Calculated properties

Calculations on orthorhombic BaZn (Cmcm) with N12 yield a volume per atom of 35 Å3/atom.
Calculations on Ag2Ga2Se3Te (C2) with r²SCAN yield a volume per atom of 26 Å3/atom.
With optB86b-vdW, we obtain for hexagonal TaN (P-62m) a volume per atom of 11 Å3/atom. Experimentally, it has a volume of 11.34 Å³/atom (diffraction).
With PET-MAD-S 1.6 (machine-learned potential), we obtain for Ba2Zn (I4/mcm) a volume per atom of 43 Å3/atom.
Calculations on Au2ZrAl (P4/mmm) with SevenNet-l3i5 (machine-learned potential) yield a volume per atom of 18 Å3/atom.
With PET-OMat-S (machine-learned potential), we obtain for AgCo2Al3 (P4/mmm) a volume per atom of 13 Å3/atom.
Calculations on tetragonal K2NaOBr (P4/mmm) with GAM yield a volume per atom of 27 Å3/atom.
With PBEsol, we obtain for orthorhombic CdP2 a volume per atom of 23 Å3/atom. As measured, it has a volume of 23.07 Å³/atom (diffraction).
Calculations on tetragonal NbRuNiAl (I-4m2) (under 6 GPa) with r²SCAN yield a volume per atom of 14 Å3/atom.
Calculations on Au2Te2Se (C2/m) with r²SCAN yield a volume per atom of 24 Å3/atom.
With r²SCAN, we obtain for hexagonal TaNb2C3 (P-62c) a volume per atom of 12 Å3/atom.
Calculations on antiperovskite Mn3ZnN with HSE06 yield a volume per atom of 13 Å3/atom. In experiments on it, the volume is 11.88 Å³/atom (diffraction).
Calculations on trigonal Sn5PbTe6 (P-31m) with HSE03 yield a volume per atom of 33 Å3/atom.
With LDA, we obtain for rhombohedral Tl3PS3 (R3m) a volume per atom of 24 Å3/atom.
With PET-OMAD-S (machine-learned potential), we obtain for trigonal Al3PNSb (P3m1) a volume per atom of 19 Å3/atom.
With MACE-MPA-0 (machine-learned potential), we obtain for rhombohedral TaInO2 (R-3m) a volume per atom of 14 Å3/atom.
Calculations on monoclinic Ir2Rh2Cu (Cm) (under 5 GPa) with PET-OMAD-S (machine-learned potential) yield a volume per atom of 13 Å3/atom.
With vdW-DF3-opt2, we obtain for trigonal Hf2SnS3Te3 (P3m1) a volume per atom of 26 Å3/atom.
With HSE06, we obtain for cubic Ni3In (Pm-3m) (uniaxial strain ∥ [001]: +1.2%) a volume per atom of 13 Å3/atom.
Calculations on beta-TaNO (P21/c) (-2% biaxial strain in the (001) plane) with vdW-DF2 yield a volume per atom of 11 Å3/atom. Experimentally, unstrained TaNO (P21/c) has a volume of 10.66 Å³/atom (diffraction).
Calculations on rhombohedral CdIn2SnO6 (R-3) with PBEsol yield a volume per atom of 13 Å3/atom.
Calculations on ZrPdSn (F-43m) (-1% biaxial strain in the (111) plane) with r²SCAN yield a volume per atom of 21 Å3/atom. In the lab, unstrained ZrPdSn (F-43m) shows a volume of 21.05 Å³/atom (diffraction).
With mBEEF, we obtain for orthorhombic Sr2Au2ZnSi5 (Amm2) (uniaxial strain ∥ [100]: +0.5%) a volume per atom of 20 Å3/atom.
Calculations on orthorhombic Bi2OS2 (Cmc21) with mBEEF yield a volume per atom of 23 Å3/atom.